| Crystal | Space group | Case | Functional | Volume [Å³ per atom] | experiment |
|---|---|---|---|---|---|
| orthorhombic ordered In0.5Ga0.5Te | Pbca, orthorhombic | - | r²SCAN+rVV10 | 32.9 | - |
| triclinic Cd15Ge16N32Sn | P1, triclinic | no spin | r²SCANh | 13.1 | - |
| orthorhombic B4VZr | Pbam, orthorhombic | - | DFT-r2SCAN | 9.3 | - |
| orthorhombic BGeLi3O5 | Pna21, orthorhombic | - | DFT-r2SCAN | 8.9 | - |
| Li3Ga3SiTe4Se4 | P2 | - | r²SCAN+rVV10 | 26.7 | - |
| monoclinic AgF8YZr | C2/c, monoclinic | - | DFT-HSE06 | 12.9 | - |
| monoclinic BaSb2 | P21/m, monoclinic | - | DFT-r2SCAN | 36.2 | - |
| triclinic Bi12In19IrO48 | P-1, triclinic | - | r²SCANh | 14.7 | - |
| monoclinic O25Ti12 | C2/m, monoclinic | - | DFT-r2SCAN | 11.6 | - |
| cubic Ca2O4Pb | Fd-3m, cubic | - | DFT-r2SCAN | 15.1 | Ca2O4Pb (Pbam): volume 13.73 Å³/atom (diffraction) |
| Zr6Pb3C4 | R3m | - | DFT-r2SCAN | 17.9 | - |
| BeGa2O4 | Pnma | - | DFT-HSE06 | 9.0 | - |
| orthorhombic HfN4W2 | Pbcn, orthorhombic | - | DFT-r2SCAN | 11.2 | - |
| tetragonal BaHKO | P4/nmm, tetragonal | - | DFT-r2SCAN | 21.5 | - |
| cubic As3Mg12N5 | Ia-3d, cubic | - | r²SCAN+rVV10 | 16.1 | - |
| tetragonal AlBeO4V | P4122, tetragonal | - | DFT-r2SCAN | 8.6 | - |
| SrCd11Zn11BeO24 | P1 | - | B3LYP | 14.2 | - |
| trigonal GaMo3Si5 | P3221, trigonal | - | DFT-r2SCAN | 13.6 | - |
| LuCo | Pm-3m | - | DFT-r2SCAN | 17.6 | - |
| hexagonal N9Na2W6 | P-62m, hexagonal | - | DFT-r2SCAN | 11.4 | - |
| triclinic LiO21SV5Zn5 | P1, triclinic | - | r²SCANh | 11.8 | - |
| tetragonal O4Rb2U | I4/mmm, tetragonal | - | r²SCAN+rVV10 | 18.6 | - |
| cubic N3OYZr3 | Pm-3m, cubic | - | DFT-r2SCAN | 12.6 | - |
| monoclinic GeO4Rb4 | C2/c, monoclinic | - | DFT-HSE06 | 21.4 | GeO4Rb4 (P21/c): volume 20.65 Å³/atom (diffraction) |